Simulation summary

The neutral Cl vacancy (4-fold site) in tetragonal KMgCl₃ (space group P4/mbm) (cell size N_atoms = 40) was studied in r²SCAN+rVV10, where its calculated largest spacing between adjacent energy levels near the Fermi level equals 3.723 eV and its calculated energy gap between occupied and unoccupied states equals 1.027 eV.

Within HSE, tetragonal LiSr₂CuO₄ (space group P4/mmm) is found to have a calculated largest spacing between adjacent energy levels near the Fermi level of 1.819 eV and a calculated energy gap between occupied and unoccupied states of 1.819 eV.

Within HSE, trigonal BaMnS₂O₈ (space group P321) is found to have a calculated largest spacing between adjacent energy levels near the Fermi level of 6.327 eV, a calculated energy gap between occupied and unoccupied states of 6.327 eV and a largest single-site spin moment (m_max) of 4.479 Bohr magnetons.

Within HSE, rhombohedral ScZn₂BiO₆ (space group R3) (remark: doubtful) is found to have a calculated largest spacing between adjacent energy levels near the Fermi level of 3.134 eV.

Within GGA-PBEsol, Rb2SiAs2 (space group Ibam) is found to have a calculated largest spacing between adjacent energy levels near the Fermi level of 0.963 eV and a calculated energy gap between occupied and unoccupied states of 0.963 eV.

Within r²SCAN+rVV10, the neutral Mg vacancy in tetragonal RbMgBi (space group P4/nmm) (cell size N_atoms = 24) is found to have a calculated largest spacing between adjacent energy levels near the Fermi level of 0.653 eV and a calculated energy gap between occupied and unoccupied states of 0.000 eV.

Within HSE, H substituting for O in LiNbO3-type ZnSnO3 (space group R3c) (1 in 24) is found to have a calculated largest spacing between adjacent energy levels near the Fermi level of 3.215 eV and a calculated energy gap between occupied and unoccupied states of 0.000 eV. When undoped ZnSnO3 (R3c) is measured, the band gap is 3.4 eV.

Within GGA-PBEsol, Si-site vanadium in orthorhombic ZnSiN₂ (space group Pna2₁) (1/8 substitution) (remark: doubtful) is found to have a calculated largest spacing between adjacent energy levels near the Fermi level of 2.265 eV.

Within r²SCAN+rVV10, the neutral Rb vacancy in tetragonal Rb₂CdCl₂Br₂ (space group I4/mmm) (cell size N_atoms = 35) is found to have a calculated largest spacing between adjacent energy levels near the Fermi level of 3.452 eV and a calculated energy gap between occupied and unoccupied states of 0.000 eV.

The neutral In vacancy (site 3 of 4) in monoclinic In₄Al₄P₇As (space group Pm) (cell size N_atoms = 32) was studied in GGA-PBEsol, where its calculated largest spacing between adjacent energy levels near the Fermi level equals 0.900 eV and its calculated energy gap between occupied and unoccupied states equals 0.000 eV.

Within HSE, the neutral Cd vacancy in orthorhombic MgCd₂SSe₂ (space group Immm) (cell size N_atoms = 30) is found to have a calculated largest spacing between adjacent energy levels near the Fermi level of 1.369 eV and a calculated energy gap between occupied and unoccupied states of 0.000 eV.

Within HSE, Ca8AuBi5 (space group I-4) is found to have a calculated largest spacing between adjacent energy levels near the Fermi level of 0.893 eV and a calculated energy gap between occupied and unoccupied states of 0.893 eV.

Ca-site Cd in monoclinic CaAl₂O₄ (space group P2₁/m) (1/4 substitution) was studied in r²SCAN, where its calculated largest spacing between adjacent energy levels near the Fermi level equals 4.472 eV and its calculated energy gap between occupied and unoccupied states equals 4.472 eV.

Within PBE0-1/3, Sn-site Cu (6-fold site) in monoclinic Sn₃O₄ (space group P2₁/c) (1/12 substitution) (remark: doubtful) is found to have a calculated largest spacing between adjacent energy levels near the Fermi level of 2.054 eV. In the lab, Sn3O4 (P21/c) shows a band gap of 2.46 eV (powder, nanostructure, UV-vis diffuse reflectance).

Te-site Se (site 3 of 5) in monoclinic TlGe₃SbTe₅ (space group Cm) (1/15 substitution) was studied in LC-ωPBE, where its calculated largest spacing between adjacent energy levels near the Fermi level equals 4.105 eV and its calculated energy gap between occupied and unoccupied states equals 4.105 eV.

Within HSE, Au substituting for Mg in chalcopyrite MgSiAs2 (space group I-42d) (1 in 16) is found to have a calculated largest spacing between adjacent energy levels near the Fermi level of 0.983 eV, a net μ_spin per cell of 1 Bohr magnetons and a largest single-site spin moment (m_max) of 0.159 Bohr magnetons. As measured, undoped MgSiAs2 (I-42d) has an optical gap of 1.83 eV (at an unstated temperature).

Within PBEsol+U, Si-site P in cubic LiScNiSi (space group F4̄3m) (1/8 substitution) is found to have a calculated largest spacing between adjacent energy levels near the Fermi level of 0.444 eV and a calculated energy gap between occupied and unoccupied states of 0.000 eV.

Within DFT-LDA, Rb-site Ba in rhombohedral Cs₂RbK₂CuSb₂ (space group R3̄m) (1/4 substitution) is found to have a calculated largest spacing between adjacent energy levels near the Fermi level of 0.703 eV and a calculated energy gap between occupied and unoccupied states of 0.000 eV.

chalcopyrite CdSiAs₂ (space group I4̄2d) was studied in DD-r²SCANH, where its calculated largest spacing between adjacent energy levels near the Fermi level equals 1.495 eV and its calculated energy gap between occupied and unoccupied states equals 1.495 eV. Experimentally, it has a band gap of 1.55 eV.

The neutral Ra vacancy in tetragonal Ra₂ZrO₄ (space group I4/mmm) (cell size N_atoms = 35) was studied in optB86b-vdW, where its calculated largest spacing between adjacent energy levels near the Fermi level equals 3.231 eV and its calculated energy gap between occupied and unoccupied states equals 0.000 eV.

Cl-site F in trigonal RbMgRhCl₆ (space group P312) (1/18 substitution) was studied in HSE, where its calculated largest spacing between adjacent energy levels near the Fermi level equals 3.621 eV and its calculated energy gap between occupied and unoccupied states equals 3.621 eV.

Within DSH, As substituting for O in reidite (ZrSiO4) (space group I41/a) (1 in 16) is found to have a calculated largest spacing between adjacent energy levels near the Fermi level of 2.502 eV, a calculated energy gap between occupied and unoccupied states of 2.502 eV, a net μ_spin per cell of 1 Bohr magnetons and a largest single-site spin moment (m_max) of 0.345 Bohr magnetons. As measured, undoped ZrSiO4 (I41/amd) has a band gap of 7.1 eV (estimate from synchrotron-excited luminescence spectra).

MnCrAlO4 (space group Imma) was studied in HSE, where its calculated largest spacing between adjacent energy levels near the Fermi level equals 3.755 eV, its calculated energy gap between occupied and unoccupied states equals 3.755 eV and its largest single-site spin moment (m_max) equals 4.222 Bohr magnetons.

Sn-site Ge (3-fold site) in α-SnF₂ (12.5% Ge-doped) was studied in RS-DDH, where its calculated largest spacing between adjacent energy levels near the Fermi level equals 5.307 eV and its calculated energy gap between occupied and unoccupied states equals 5.307 eV.

Sc-site Ti in cubic Fr₂RbScF₆ (space group Fm3̄m) (1/4 substitution) was studied in HSE, where its calculated largest spacing between adjacent energy levels near the Fermi level equals 5.068 eV, its calculated energy gap between occupied and unoccupied states equals 3.282 eV, its net μ_spin per cell equals 1 Bohr magnetons and its largest single-site spin moment (m_max) equals 0.907 Bohr magnetons.

C-site Sb in monoclinic AcCN₂F (space group P2₁/m) (1/6 substitution) was studied in HSE, where its calculated largest spacing between adjacent energy levels near the Fermi level equals 1.610 eV, its calculated energy gap between occupied and unoccupied states equals 1.610 eV, its net μ_spin per cell equals 1 Bohr magnetons and its largest single-site spin moment (m_max) equals 0.309 Bohr magnetons.

Within r²SCAN+D3(BJ)-ATM, GeSi5C5Sn (space group P3) is found to have a calculated largest spacing between adjacent energy levels near the Fermi level of 2.127 eV and a calculated energy gap between occupied and unoccupied states of 2.127 eV.

A neutral K vacancy (next to 4 Bi, 3 K, 3 Na and 1 Rb) in RbK3Na2Bi2 (space group P3m1) (32-atom cell) was studied in r²SCAN-L, where its calculated largest spacing between adjacent energy levels near the Fermi level equals 0.253 eV and its calculated energy gap between occupied and unoccupied states equals 0.000 eV.

Within HISS, the neutral C vacancy (2-fold site) in tetragonal PbC₄O₄ (space group I4₁/amd) (cell size N_atoms = 36) is found to have a calculated largest spacing between adjacent energy levels near the Fermi level of 3.906 eV, a calculated energy gap between occupied and unoccupied states of 3.906 eV, a net μ_spin per cell of 2 Bohr magnetons and a largest single-site spin moment (m_max) of 0.737 Bohr magnetons.

Within HSEsol, the neutral O vacancy in cubic Ba₂OsInO₆ (space group Fm3̄m) (cell size N_atoms = 40) (remark: not the ground state) is found to have a calculated largest spacing between adjacent energy levels near the Fermi level of 1.604 eV, a calculated energy gap between occupied and unoccupied states of 1.604 eV, a net μ_spin per cell of 12 Bohr magnetons and a largest single-site spin moment (m_max) of 1.637 Bohr magnetons.

Ti-site Na in TiO₂-II (1/8 substitution) was studied in HSE (remark: doubtful), where its calculated largest spacing between adjacent energy levels near the Fermi level equals 1.912 eV. When TiO2 (Pbcn) is measured, the band gap is 3.18 eV (powder, nanostructure, valence-loss EELS and UV-VIS diffuse reflectance).

Within B3PW91, GaAl4P4As (space group I-4) is found to have a calculated largest spacing between adjacent energy levels near the Fermi level of 2.695 eV and a calculated energy gap between occupied and unoccupied states of 2.695 eV.